Simulation summary

crystal	symmetry	case	measured	method	remark	result
intermetallic Fe2Co2Ni	#12	-	-	PBE	-	ΔE_f 0.01 eV/atom
Ti3CoPt2GeSi2	#38	-	-	PBE	doubtful: the average over energy may be far from the value at the Fermi level itself, and can even change the other way	average DOS within approximately ±0.4 eV of the Fermi level 0.740 states/eV per atom
intermetallic RhPt	#166	(10-10) surface plane, 4.7 Å film	-	r2SCAN	-	average DOS within approximately ±0.2 eV of the Fermi level 1.684 states/eV per atom
columbite TiO2	-	-	TiO2 (P42/mnm): volume 10.41 Å³/atom (diffraction)	MACE-MPA-0+D3(BJ) (machine-learned potential)	-	volume 10.4 Å3/atom